Relaxed structures from a DFT study of B on Al's site in LaAlO3 (R-3c)

They can include metastable forms and reference structures, such as a clean host or a free molecule. Learned potentials proposed many of the starting structures, and made any amorphous part.

A periodic cell (Al39BLa40O120, charge +2), relaxed in r2SCAN:
200
Lattice="-2.6844 -4.6495 13.1107 8.0532 7.7492 8.7405 -13.4219 1.5498 4.3702" pbc="T T T"
O -2.845 -0.001 3.247
La 0.07 -0.012 3.196
O -1.273 2.148 3.168
O 1.378 2.385 3.199
La -5.394 0.012 3.293
Al -2.67 1.545 4.349
Al -8.057 1.548 4.389
O -6.735 0.67 5.431
O -2.506 3.116 5.409
O 2.812 3.129 5.416
La -2.679 -1.52 5.457
O -1.407 0.657 5.452
O -9.396 0.876 5.515
O -4.07 0.907 5.468
O 1.277 0.928 5.47
La -5.367 3.096 5.464
La -0.001 3.095 5.46
Al -5.354 0.007 6.55
Al 0.007 0.009 6.54
Al 2.665 4.659 6.544
O -6.634 -0.897 7.631
O -3.947 -0.646 7.648
O -5.516 1.553 7.642
La -2.687 1.557 7.632
O -9.34 3.748 7.626
O -3.958 3.736 7.602
O 1.409 3.747 7.629
O -6.648 4.009 7.645
O -1.278 4.001 7.642
O 4.093 4.019 7.64
La 5.277 6.22 7.638
O -1.256 -0.928 7.671
O -9.287 -0.651 7.681
O -10.827 1.533 7.711
O -0.16 1.549 7.654
La -8.041 1.55 7.663
Al -8.052 -1.549 8.744
Al -10.733 3.099 8.749
Al -5.36 3.103 8.727
Al 0.001 3.114 8.729
Al -2.696 -1.546 8.751
O 6.752 7.333 9.693
O -13.274 0.01 9.826
La -10.73 0.019 9.839
O -7.891 0.012 9.845
La -5.383 0.028 9.822
O -2.528 0.009 9.826
La 0.001 0.075 9.799
O -4.08 2.208 9.804
O 1.282 2.223 9.821
O -6.766 2.466 9.837
O -1.395 2.456 9.844
O -5.187 4.641 9.805
La -2.658 4.65 9.821
La -8.064 4.656 9.822
O 0.143 4.666 9.817
La 2.662 4.656 9.831
O 3.98 6.887 9.809
O 1.274 7.107 9.849
O -1.461 -2.515 9.936
O -4.11 -2.188 9.856
O -9.446 2.245 9.852
O -1.422 6.866 9.851
Al -5.339 6.147 10.844
Al -5.422 -3.052 10.927
Al -8.044 1.582 10.932
Al -2.689 1.577 10.913
Al 2.684 1.565 10.921
Al 0.001 6.201 10.928
Al 5.334 6.21 10.933
O -10.894 -1.528 12.027
La -8.095 -1.52 12.004
O -5.597 -1.48 11.981
La -2.73 -1.426 11.99
O 1.38 0.603 11.979
O -9.322 0.682 12.009
O -3.983 0.689 12
O -12.003 0.925 12.013
O -1.289 0.882 12.022
O -6.657 0.961 12.049
La -10.722 3.119 12.012
La -5.366 3.12 12.028
O -2.833 3.111 12.009
La -0.006 3.1 12.031
O 2.507 3.088 12.03
O -8.185 3.152 12.018
O -1.267 5.305 12.014
O 4.104 5.28 11.994
O -6.609 5.375 11.996
O -3.94 5.574 12.019
O 1.418 5.553 12.018
O -5.594 7.718 12.016
O -0.146 7.757 12.026
O -0.239 -1.656 12.061
La -2.633 7.695 12.104
O -4.081 -3.597 12.166
Al -10.727 0.038 13.1
Al -5.399 0.034 13.104
Al -0.021 -0.023 13.115
Al -2.668 4.636 13.118
Al 2.686 4.648 13.107
Al -8.03 4.703 13.106
B -3.196 -4.204 13.176
O -2.468 -3.166 13.901
O -7.965 -3.079 14.213
La -5.518 -3.004 14.238
O -9.475 -0.866 14.191
O -4.106 -0.898 14.17
O -12.124 -0.588 14.206
O -6.79 -0.639 14.224
O -1.442 -0.642 14.218
O 0.164 1.535 14.204
O -10.568 1.597 14.179
La -8.053 1.586 14.193
O -5.224 1.566 14.208
La -2.698 1.575 14.209
La 2.674 1.565 14.203
O -1.4 3.704 14.179
O -6.776 3.787 14.193
O 3.952 3.755 14.192
O -4.089 4.009 14.21
O 1.276 4.005 14.217
O -9.445 4.064 14.229
O -2.46 6.145 14.237
La 0.028 6.193 14.222
O 2.846 6.207 14.189
O -7.859 6.299 14.154
La -5.307 6.263 14.224
O -3.974 8.283 14.347
Al -13.322 -1.45 15.193
Al -8.103 -1.515 15.3
Al -2.713 -1.504 15.286
Al -5.372 3.125 15.293
Al -0.003 3.094 15.297
Al -2.619 7.705 15.358
O -6.594 7.163 16.313
O -9.413 -2.413 16.354
O -6.686 -2.199 16.4
La -10.716 0.032 16.412
O -8.223 0.014 16.396
La -5.396 0.037 16.397
O -2.861 -0.015 16.41
La -0.009 0.003 16.38
O -6.659 2.215 16.371
O -1.284 2.187 16.383
O -3.968 2.45 16.395
O -9.346 2.458 16.397
O 1.404 2.466 16.41
La -8.045 4.649 16.376
La -2.68 4.636 16.401
O -0.165 4.647 16.383
O -5.525 4.662 16.398
La 2.667 4.665 16.378
O 5.214 4.65 16.402
O -12.194 -2.247 16.452
O -3.887 6.79 16.473
Al 2.668 1.549 17.479
Al -8.062 1.567 17.478
Al -2.698 1.552 17.49
Al -5.357 6.207 17.481
O 1.261 5.292 18.538
La -13.381 -1.585 18.636
O -10.6 -1.536 18.556
O -12.165 0.632 18.553
O -6.785 0.659 18.559
O -1.429 0.661 18.575
O -9.476 0.921 18.58
O -4.11 0.925 18.588
O 1.263 0.92 18.585
O -7.899 3.116 18.565
La -5.372 3.102 18.578
O -2.555 3.109 18.587
La -0.026 3.111 18.564
O 2.851 3.104 18.616
O -4.141 5.282 18.625
O -6.805 5.597 18.554
O -1.422 5.555 18.591
Al -8.064 4.665 19.637
Al -10.745 0.009 19.662
Al -5.369 0.006 19.655
Al -2.703 4.66 19.682
La -8.058 1.544 20.726
O -9.341 3.757 20.741
O 1.352 3.787 20.737
La -5.365 6.208 20.704
O -10.919 1.556 20.751
O -5.53 1.554 20.773
La -2.702 1.561 20.754
O -0.156 1.557 20.766
O -3.977 3.776 20.81
O -6.65 4.022 20.759
O -1.315 4.004 20.784
Al -0.028 3.116 21.846
Al -5.386 3.111 21.881
La -8.098 4.64 22.816
O -9.457 2.187 22.904
La -2.676 4.636 22.934
O -6.797 2.475 22.956
O -5.299 4.672 23.036
O -7.569 4.351 25.316

A periodic cell (Al39BLa40O120, charge +4), relaxed in r2SCAN:
200
Lattice="-2.6844 -4.6495 13.1107 8.0532 7.7492 8.7405 -13.4219 1.5498 4.3702" pbc="T T T"
O -2.755 0.019 3.216
O 1.426 2.406 3.194
La -5.381 -0.002 3.292
La -0.007 0.015 3.301
O -1.251 2.239 3.32
Al -2.681 1.542 4.37
Al -8.053 1.552 4.375
O -4.114 0.84 5.391
O -9.501 0.851 5.388
O 1.247 0.859 5.383
O -1.432 0.632 5.483
O -6.802 0.659 5.491
O -8 3.092 5.474
La -5.359 3.081 5.461
O -2.593 3.065 5.484
La -0.005 3.099 5.461
O 2.762 3.088 5.451
Al -5.355 -0.007 6.548
Al 0.013 -0.001 6.546
Al 2.671 4.639 6.54
O -9.26 -0.651 7.633
O -3.915 -0.668 7.613
La -2.678 1.543 7.631
O -10.815 1.555 7.587
O -5.432 1.552 7.609
O -0.078 1.56 7.614
O -6.599 3.955 7.601
O -1.238 3.996 7.617
O 4.122 3.961 7.594
O -6.594 -0.871 7.701
O -1.215 -0.883 7.724
La -8.011 1.544 7.653
O -9.302 3.783 7.69
O -3.912 3.79 7.692
O 1.446 3.784 7.695
La 5.165 6.209 7.702
Al -2.67 -1.54 8.741
Al -10.745 3.087 8.727
Al -5.348 3.068 8.723
Al 0.017 3.093 8.723
O 6.677 7.225 9.601
O -4.095 -2.272 9.785
O -13.325 -0.022 9.837
La -10.718 0.004 9.824
La -5.365 -0.008 9.816
La 0.005 0.049 9.801
O -9.476 2.218 9.849
O -4.103 2.171 9.837
O -6.796 2.386 9.775
O -1.413 2.388 9.766
La -8.093 4.564 9.849
O -5.257 4.561 9.834
La -2.619 4.611 9.774
La 2.661 4.615 9.844
O -1.404 6.867 9.849
O 1.257 7.05 9.767
O -7.959 -0.029 9.855
O -2.589 -0.03 9.861
O 1.264 2.202 9.855
O 0.09 4.618 9.852
O 3.942 6.857 9.866
O -1.432 -2.475 9.957
Al -5.375 -3.089 10.906
Al -8.046 1.528 10.922
Al -2.677 1.561 10.91
Al -5.241 5.98 10.891
Al 0.041 6.178 10.907
Al 5.342 6.193 10.94
O -6.071 7.609 11.16
O -2.774 3.154 11.949
O -3.681 -3.753 12.032
O -5.401 -1.554 11.995
O -10.803 -1.515 11.964
La -8.052 -1.532 11.998
La -2.701 -1.44 12.008
O 1.42 0.616 12.046
O -11.965 0.903 11.962
O -6.611 0.862 11.985
O -1.249 0.871 11.982
La -5.363 3.017 12.024
La -10.727 3.095 12.016
O -8.141 3.087 12.005
La 0 3.087 12.025
O 2.579 3.079 12.012
O -6.559 5.25 12.048
O 1.454 5.527 11.975
La -2.499 7.655 11.974
O -0.042 7.765 11.981
O -0.14 -1.671 12.066
O -9.287 0.68 12.053
O -3.931 0.716 12.079
O 4.134 5.304 12.062
O -1.243 5.358 12.057
O -3.932 5.644 12.068
O -4.504 8.925 12.935
Al -10.711 0.015 13.085
Al -5.369 -0.007 13.117
Al -0.006 -0.016 13.125
Al -8.035 4.638 13.096
Al -2.666 4.641 13.119
Al 2.692 4.63 13.105
B -3.137 -4.266 13.277
O -12.139 -0.669 14.105
O -6.804 -0.717 14.143
O -1.445 -0.713 14.146
O -4.112 3.942 14.137
O 1.253 3.956 14.145
O -2.666 -3.166 14.159
O -8.005 -3.123 14.248
O -9.487 -0.888 14.224
O -4.123 -0.881 14.243
O -10.624 1.545 14.204
La -8.052 1.547 14.196
O -5.299 1.526 14.23
O 0.084 1.524 14.219
La 2.682 1.548 14.191
La -2.683 1.553 14.22
O -1.426 3.728 14.21
O 3.935 3.744 14.235
O -6.805 3.763 14.247
O -9.471 3.993 14.169
La -5.396 6.096 14.231
O -7.918 6.239 14.171
La 0.045 6.168 14.211
O 2.777 6.173 14.217
La 5.363 6.194 14.203
O -4.181 8.3 14.247
La -5.483 -3.017 14.261
O -2.529 6.154 14.255
Al -13.29 -1.47 15.184
Al -8.078 -1.535 15.302
Al -2.701 -1.535 15.294
Al -10.731 3.085 15.29
Al -5.367 3.086 15.296
Al 0.001 3.092 15.284
Al -2.576 7.706 15.318
O 1.433 2.434 16.337
O -5.446 4.689 16.329
O -6.598 7.135 16.295
O -9.344 -2.383 16.438
O -12.09 -2.25 16.372
O -6.638 -2.208 16.365
La -10.689 0.014 16.404
O -8.144 0.024 16.361
La -5.367 0.015 16.401
O -2.745 0.019 16.359
La -0.012 0.003 16.404
O -9.309 2.433 16.366
O -3.929 2.449 16.358
La -8.057 4.623 16.385
La -2.668 4.641 16.38
O -0.072 4.664 16.35
La 2.684 4.667 16.365
O 5.312 4.672 16.355
O -3.932 6.922 16.37
O -6.61 2.247 16.454
O -1.248 2.254 16.455
Al -5.362 6.213 17.445
Al -2.687 1.546 17.482
Al -8.046 1.551 17.479
Al 2.631 1.618 17.461
Al 0.015 6.191 17.48
O -4.121 0.837 18.489
O -9.491 0.869 18.534
O 1.252 0.881 18.526
O -6.8 5.518 18.488
O -1.428 5.488 18.501
La -13.355 -1.519 18.636
O -6.809 0.645 18.604
O -1.437 0.659 18.605
O -7.958 3.077 18.602
La -5.355 3.095 18.559
O -2.627 3.071 18.629
La -0.035 3.116 18.56
O 2.777 3.087 18.623
O -4.109 5.317 18.57
O 1.254 5.302 18.606
O -12.163 0.689 18.66
Al -5.353 -0.009 19.647
Al -8.047 4.646 19.638
Al -10.709 0.001 19.694
Al -2.68 4.662 19.661
La -8.006 1.523 20.699
O -5.406 1.585 20.688
La -2.68 1.554 20.744
O -0.08 1.573 20.734
O -6.611 4.003 20.73
O -1.239 4 20.73
La -5.335 6.211 20.671
O -9.298 3.793 20.828
O -10.71 1.544 20.88
O 1.478 3.815 20.85
O -3.947 3.862 20.863
Al -5.374 3.085 21.85
Al -0.015 3.107 21.863
La -8.03 4.722 22.788
O -6.77 2.299 22.856
La -2.633 4.641 22.916
O -9.436 2.264 23.094
O -5.412 4.613 23.105

A periodic cell (Al15BLa16O48, charge +4), relaxed in HSE06:
80
Lattice="-5.3688 3.0997 8.7405 -5.3688 -3.0997 -8.7405 0 -6.1993 8.7405" pbc="T T T"
La -5.415 -3.062 -5.417
O -4.072 -2.291 -3.351
O -5.36 -4.673 -3.265
O -6.753 -2.386 -3.25
Al -5.335 -3.113 -2.208
O -3.916 -3.848 -1.175
La -5.387 -6.102 -1.1
La -7.875 -1.647 -1.143
O -5.376 -1.534 -1.117
O -6.615 -3.892 -1.023
La -2.857 -1.532 -1.033
Al -8.048 -4.643 0
O -9.813 -0.353 -0.024
Al -5.392 0.003 0.014
O -1.372 -0.597 0.816
O -4.124 -5.39 1.009
O -6.851 -0.712 0.991
O -5.481 -7.832 1.112
O -6.805 -5.502 1.138
O -8.022 -3.127 1.143
La -5.347 -3.138 1.114
O -2.604 -3.074 1.059
O -4.12 -0.857 1.155
O -9.548 -0.875 1.297
Al -5.392 -6.183 2.184
Al -7.936 -1.582 2.235
Al -2.667 -1.537 2.174
O -3.973 -6.958 3.181
La -8.024 -4.631 3.208
O -5.321 -4.632 3.228
La -2.7 -4.629 3.241
O -6.525 -2.27 3.177
O -1.203 -2.198 3.167
O -2.618 0.058 3.17
La -5.308 -0.025 3.256
O -6.659 -6.913 3.425
O -3.862 -2.37 3.355
O -9.249 -2.328 3.37
O -7.904 -0.003 3.384
Al -2.727 -7.691 4.345
Al -10.713 -3.074 4.347
Al -5.323 -3.124 4.34
Al -2.701 1.544 4.388
O -6.785 -3.851 5.309
O -4.055 0.656 5.34
La -5.337 -6.199 5.433
O -1.412 -3.869 5.355
La -2.634 -1.582 5.412
O -2.668 -6.228 5.521
O -4.118 -3.992 5.506
O -5.326 -1.653 5.457
La -8.079 -1.568 5.458
O -9.478 -3.965 5.565
O -6.7 0.754 5.61
O -8.207 -6.258 5.67
Al -7.933 -4.598 6.432
Al -2.702 -4.629 6.521
Al -5.245 -0.242 6.509
O -6.049 1.398 6.768
O -6.658 -5.376 7.574
O -2.685 -3.063 7.579
O -0.945 -5.327 7.668
O -8.178 -3.281 7.696
La -5.339 -3.16 7.655
O -6.583 -0.987 7.667
O -3.94 -0.605 7.671
O -3.893 -5.446 7.766
Al -8.041 -1.588 8.723
B -0.452 -5.842 8.931
O -4.12 -2.314 9.729
O -5.39 -4.672 9.865
La -7.996 -4.622 9.897
La -2.779 -4.575 9.885
O -6.817 -2.407 9.895
La -5.38 -0.073 9.864
Al -5.386 -3.092 10.915
O -5.344 -1.484 11.941
O -3.966 -3.789 11.992
O -6.658 -3.868 12.094
La -5.375 -2.989 14.052

A periodic cell (Al15BLa16O48, charge +2), relaxed in HSE06 with forces of up to 0.14 eV/Å left:
80
Lattice="-5.3688 3.0997 8.7405 -5.3688 -3.0997 -8.7405 0 -6.1993 8.7405" pbc="T T T"
La -5.291 -3.109 -5.571
Al -8.022 -1.557 -4.362
O -5.19 -4.634 -3.293
O -6.734 -2.406 -3.297
O -4.046 -2.168 -3.231
Al -5.356 -3.081 -2.212
La -5.367 -6.083 -1.109
O -6.666 -3.968 -1.137
O -3.959 -3.766 -1.088
O -5.499 -1.556 -1.066
La -2.773 -1.518 -1.081
La -7.985 -1.609 -1.004
Al -8.043 -4.647 0
O -5.111 -7.829 0.77
O -6.744 -5.597 1.027
O -2.471 -2.993 1.02
O -1.271 -0.398 0.974
O -4.076 -5.262 1.128
O -7.791 -3.162 1.138
La -5.333 -3.08 1.109
O -4.015 -0.823 1.058
O -6.698 -0.664 1.16
O -9.356 -1.073 1.276
Al -5.37 -6.156 2.171
Al -2.685 -1.54 2.19
Al -7.975 -1.604 2.259
O -6.635 -7.139 3.176
O -3.985 -6.906 3.232
O -3.921 -2.485 3.217
O -1.196 -2.156 3.202
La -8.026 -4.673 3.251
O -5.547 -4.67 3.285
La -2.675 -4.641 3.276
O -6.568 -2.188 3.313
O -8.16 -0.026 3.35
La -5.355 -0.011 3.277
O -2.82 -0.019 3.279
O -9.207 -2.581 3.433
Al -10.712 -3.111 4.408
Al -5.324 -3.097 4.361
Al -8.035 1.544 4.381
La -5.348 -6.224 5.425
O -4.078 -4.022 5.391
O -5.111 -1.546 5.442
La -2.633 -1.52 5.439
O -6.709 0.66 5.43
O -7.895 -6.158 5.462
O -2.502 -6.182 5.473
O -6.724 -3.679 5.497
O -1.417 -3.7 5.483
La -8.035 -1.481 5.456
O -4.044 0.931 5.522
O -9.532 -4.124 5.669
Al -7.929 -4.554 6.461
Al -2.733 -4.596 6.542
Al -5.312 -0.049 6.495
O -4.085 -5.507 7.568
O -2.919 -3.044 7.613
O -6.628 -0.892 7.59
O -6.882 -5.396 7.724
O -8.233 -3.173 7.705
La -5.355 -3.048 7.657
O -3.971 -0.603 7.713
O -5.613 1.527 7.658
O -1.401 -5.162 7.809
O -4.905 2.752 7.859
Al -5.391 -6.191 8.741
Al -8.028 -1.528 8.743
B -0.498 -5.759 8.805
O -5.276 -4.604 9.789
O -6.767 -2.397 9.834
La -7.984 -4.653 9.892
La -2.81 -4.575 9.876
O -4.067 -2.194 9.879
La -5.305 0.057 9.866
Al -5.385 -3.062 10.921
O -6.665 -3.991 11.984
O -3.983 -3.779 12.034
O -5.515 -1.566 12.076
La -5.389 -3.139 14.096

A periodic cell (Al15BLa16O48), relaxed in HSE06:
80
Lattice="-5.3688 3.0997 8.7405 -5.3688 -3.0997 -8.7405 0 -6.1993 8.7405" pbc="T T T"
La -5.367 -3.167 -5.607
Al -2.693 -1.561 -4.362
O -5.203 -4.602 -3.316
O -6.775 -2.412 -3.287
O -4.09 -2.106 -3.23
Al -5.371 -3.023 -2.211
La -5.365 -5.954 -1.182
O -6.67 -3.995 -1.136
O -3.979 -3.758 -1.103
O -5.589 -1.552 -1.059
La -8.159 -1.572 -1.012
La -2.551 -1.55 -1.025
B -5.255 -8.483 -0.329
Al -5.366 -0.018 0.003
O -5.175 -7.778 0.864
O -2.511 -3.1 1.043
O -6.775 -5.57 1.09
O -4.133 -5.241 1.129
O -7.85 -3.114 1.071
La -5.37 -3.065 1.088
O -4.155 -0.924 1.135
O -6.77 -0.605 1.142
O -9.387 -0.975 1.192
O -1.538 -0.632 1.207
Al -5.382 -6.146 2.199
Al -8.029 -1.582 2.22
Al -2.717 -1.58 2.21
O -6.621 -7.2 3.187
O -3.957 -6.894 3.202
La -8.084 -4.659 3.266
La -2.654 -4.659 3.256
O -3.946 -2.562 3.254
O -9.296 -2.547 3.31
O -1.264 -2.251 3.278
O -6.614 -2.221 3.266
La -5.378 -0.012 3.282
O -5.579 -4.71 3.358
O -8.219 -0.051 3.354
O -2.908 -0.071 3.377
Al -5.376 -3.12 4.38
Al -2.679 1.53 4.378
O -2.464 -6.148 5.435
La -8.055 -1.516 5.449
O -5.177 -1.529 5.399
La -2.684 -1.504 5.448
O -7.911 -6.16 5.454
La -5.39 -6.231 5.486
O -9.51 -4.011 5.527
O -4.144 -4.018 5.503
O -6.809 -3.67 5.504
O -1.438 -3.676 5.521
O -6.785 0.64 5.451
O -4.082 0.931 5.507
Al -8.043 -4.598 6.54
Al -2.718 -4.615 6.522
Al -5.374 -0.052 6.538
O -3.873 -5.628 7.647
O -6.669 -1.032 7.582
O -3.948 -0.734 7.63
O -9.441 -5.59 7.704
O -6.665 -5.295 7.65
O -1.067 -5.302 7.687
O -8.278 -3.155 7.718
O -2.831 -3.175 7.716
La -5.359 -3.091 7.675
O -5.548 1.363 7.651
Al -8.055 -1.572 8.749
Al -2.698 -1.579 8.76
La -2.678 -4.711 9.85
O -5.19 -4.625 9.784
La -5.359 0.141 9.779
La -8.005 -4.685 9.864
O -6.811 -2.479 9.86
O -4.114 -2.143 9.879
Al -5.364 -3.096 10.924
O -6.638 -4.068 11.989
O -3.942 -3.779 12.011
O -5.551 -1.626 12.108
Al -5.375 -0.026 13.118
La -5.356 -3.157 14.191

A periodic cell (Al15BLa16O48, charge +1, net moment 1 μB), relaxed in HSE06:
80
Lattice="-5.3688 3.0997 8.7405 -5.3688 -3.0997 -8.7405 0 -6.1993 8.7405" pbc="T T T"
La -5.33 -3.146 -5.526
O -5.212 -4.606 -3.312
O -6.778 -2.432 -3.318
O -4.088 -2.119 -3.238
Al -5.385 -3.026 -2.212
La -5.353 -5.951 -1.186
O -6.677 -3.981 -1.14
O -3.982 -3.752 -1.103
La -2.615 -1.577 -1.104
O -5.588 -1.544 -1.084
La -8.166 -1.557 -1.001
B -5.245 -8.457 -0.3
Al -5.369 -0.026 -0.002
O -5.149 -7.754 0.891
O -2.468 -3.058 1.015
O -6.763 -5.558 1.066
O -4.111 -5.221 1.136
O -7.874 -3.122 1.08
La -5.399 -3.078 1.086
O -4.16 -0.957 1.125
O -6.795 -0.623 1.115
O -9.439 -1.003 1.202
O -1.559 -0.507 1.358
Al -5.371 -6.144 2.192
Al -2.75 -1.658 2.208
Al -8.047 -1.581 2.217
O -6.62 -7.154 3.206
O -3.95 -6.885 3.219
O -2.818 -0.052 3.246
O -5.574 -4.694 3.334
La -2.652 -4.678 3.276
La -8.077 -4.649 3.282
O -3.946 -2.552 3.27
O -9.294 -2.54 3.327
O -1.274 -2.267 3.278
O -6.617 -2.214 3.263
O -8.204 -0.041 3.336
La -5.398 -0.017 3.265
Al -8.028 -7.74 4.367
Al -5.377 -3.127 4.375
Al -8.053 1.537 4.374
O -5.187 -1.561 5.417
La -8.049 -1.539 5.447
O -6.79 0.622 5.444
O -4.078 0.854 5.42
O -7.941 -6.186 5.484
La -5.405 -6.218 5.483
O -2.457 -6.168 5.461
O -9.511 -4.018 5.532
O -4.141 -4.039 5.489
O -6.815 -3.704 5.486
O -1.431 -3.701 5.527
La -2.683 -1.525 5.466
Al -2.722 -4.62 6.525
Al -5.385 -0.062 6.536
Al -8.053 -4.604 6.55
O -6.669 -1.025 7.582
O -3.957 -0.707 7.638
O -5.568 1.389 7.632
O -9.44 -5.571 7.721
O -3.873 -5.615 7.66
O -6.667 -5.292 7.651
O -8.265 -3.143 7.71
La -5.385 -3.097 7.654
O -2.84 -3.148 7.683
O -1.075 -5.301 7.752
Al -8.047 -1.561 8.749
Al -2.695 -1.563 8.744
O -5.212 -4.64 9.8
La -2.725 -4.587 9.828
La -5.323 0.069 9.794
La -7.999 -4.671 9.858
O -6.801 -2.463 9.863
O -4.1 -2.179 9.864
Al -5.37 -3.098 10.933
O -6.635 -4.058 12
O -3.936 -3.78 12.006
O -5.536 -1.623 12.098
Al -5.378 -0.034 13.12
La -5.35 -3.162 14.206

A periodic cell (Al15BLa16O48, charge +1, net moment 1 μB), relaxed in HSE06:
80
Lattice="-5.3688 3.0997 8.7405 -5.3688 -3.0997 -8.7405 0 -6.1993 8.7405" pbc="T T T"
La -5.324 -3.104 -5.57
Al -8.031 -1.564 -4.363
O -5.181 -4.636 -3.296
O -6.723 -2.43 -3.335
O -4.043 -2.159 -3.21
Al -5.366 -3.073 -2.201
La -5.379 -6.098 -1.124
O -6.668 -3.993 -1.147
O -3.972 -3.759 -1.067
O -5.555 -1.554 -1.07
La -2.701 -1.518 -1.078
La -8.095 -1.549 -0.979
Al -5.379 -0.004 -0.001
O -5.177 -7.719 0.931
O -1.165 -0.404 0.924
O -6.763 -5.582 1.027
O -2.439 -3.008 1.022
O -3.993 -0.864 1.034
O -7.787 -3.157 1.137
La -5.354 -3.092 1.089
O -4.073 -5.232 1.154
O -9.323 -1.066 1.224
O -6.684 -0.659 1.179
Al -5.383 -6.162 2.169
Al -2.707 -1.576 2.204
Al -7.982 -1.604 2.259
O -6.663 -7.106 3.215
O -3.939 -2.499 3.216
O -1.217 -2.15 3.212
O -2.813 -0.016 3.23
O -3.99 -6.873 3.275
La -8.054 -4.675 3.252
O -5.584 -4.658 3.279
La -2.668 -4.67 3.283
O -6.592 -2.17 3.344
O -8.216 -0.023 3.331
La -5.359 0.01 3.279
O -9.242 -2.57 3.379
Al -10.72 -3.12 4.389
Al -5.337 -3.113 4.367
Al -8.039 1.536 4.38
La -5.363 -6.239 5.442
O -4.079 -4.065 5.379
La -8.059 -1.504 5.45
O -6.72 0.594 5.376
O -7.923 -6.189 5.523
O -2.456 -6.2 5.493
O -6.737 -3.7 5.515
O -1.417 -3.695 5.49
O -5.097 -1.584 5.46
La -2.634 -1.512 5.462
O -4.035 0.869 5.478
O -9.503 -4.093 5.579
Al -7.961 -4.573 6.481
Al -2.725 -4.606 6.544
Al -5.33 -0.072 6.498
O -5.637 1.441 7.545
O -4.052 -5.536 7.571
O -2.937 -3.055 7.61
O -6.662 -0.975 7.562
O -6.824 -5.35 7.732
O -8.298 -3.205 7.714
La -5.363 -3.077 7.678
O -3.972 -0.612 7.72
O -1.371 -5.139 7.814
O -9.958 -6.037 7.869
Al -8.041 -1.549 8.745
Al -2.684 -1.55 8.742
B -0.371 -5.7 8.779
O -5.223 -4.629 9.809
O -6.783 -2.448 9.815
La -5.312 0.101 9.822
La -8.027 -4.689 9.874
La -2.766 -4.604 9.865
O -4.074 -2.188 9.889
Al -5.389 -3.074 10.931
O -6.681 -4.017 11.968
O -3.984 -3.767 12.054
O -5.552 -1.57 12.064
La -5.363 -3.157 14.199

A periodic cell (Al15BLa16O48, charge +3, net moment 1 μB), relaxed in HSE06 with forces of up to 0.15 eV/Å left:
80
Lattice="-5.3688 3.0997 8.7405 -5.3688 -3.0997 -8.7405 0 -6.1993 8.7405" pbc="T T T"
La -5.354 -3.074 -5.478
O -5.193 -4.632 -3.318
O -6.733 -2.396 -3.291
O -4.049 -2.182 -3.253
Al -5.331 -3.096 -2.217
La -5.373 -6.09 -1.115
O -6.658 -3.961 -1.149
O -3.955 -3.786 -1.106
La -7.898 -1.657 -1.127
O -5.46 -1.553 -1.082
La -2.778 -1.508 -1.085
O -10.199 -0.453 -0.649
Al -8.036 -4.637 -0.004
O -5.123 -7.852 0.844
O -6.742 -5.584 1.033
O -2.5 -2.999 1.009
O -1.345 -0.382 0.99
O -4.067 -5.281 1.123
O -7.792 -3.135 1.118
La -5.319 -3.097 1.103
O -4.07 -0.833 1.09
O -6.791 -0.646 1.093
O -9.521 -1.143 1.407
Al -5.369 -6.16 2.173
Al -7.92 -1.595 2.238
Al -2.688 -1.526 2.185
O -6.65 -7.101 3.205
O -3.982 -6.891 3.246
La -8.025 -4.659 3.236
O -3.916 -2.479 3.227
O -1.222 -2.164 3.208
O -5.53 -4.657 3.28
La -2.68 -4.639 3.291
O -9.246 -2.502 3.314
O -6.556 -2.177 3.298
O -8.147 -0.017 3.317
La -5.345 0.013 3.283
O -2.817 -0.008 3.29
Al -8.039 -7.74 4.373
Al -10.722 -3.099 4.379
Al -5.317 -3.088 4.354
Al -8.033 1.545 4.378
La -5.332 -6.205 5.424
O -4.071 -4.011 5.41
La -8.032 -1.471 5.445
O -5.114 -1.541 5.435
La -2.638 -1.548 5.43
O -7.918 -6.165 5.493
O -2.515 -6.184 5.486
O -6.717 -3.673 5.474
O -1.399 -3.721 5.481
O -6.715 0.662 5.45
O -4.05 0.932 5.518
O -9.49 -4.081 5.582
Al -7.916 -4.546 6.443
Al -2.709 -4.604 6.548
Al -5.308 -0.057 6.501
O -4.037 -5.497 7.609
La -5.337 -3.072 7.633
O -2.882 -3.057 7.621
O -6.627 -0.924 7.587
O -5.627 1.56 7.636
O -6.814 -5.368 7.685
O -8.246 -3.203 7.704
O -3.969 -0.599 7.708
O -1.294 -5.205 7.766
Al -5.399 -6.185 8.742
Al -8.045 -1.543 8.722
B -0.504 -5.772 8.866
O -5.29 -4.609 9.809
O -6.765 -2.39 9.832
La -5.403 -0.082 9.84
La -7.962 -4.592 9.897
La -2.816 -4.562 9.867
O -4.062 -2.206 9.869
Al -5.378 -3.07 10.937
O -6.66 -3.966 12.008
O -3.978 -3.762 12.034
O -5.509 -1.547 12.048
La -5.395 -3.129 14.128
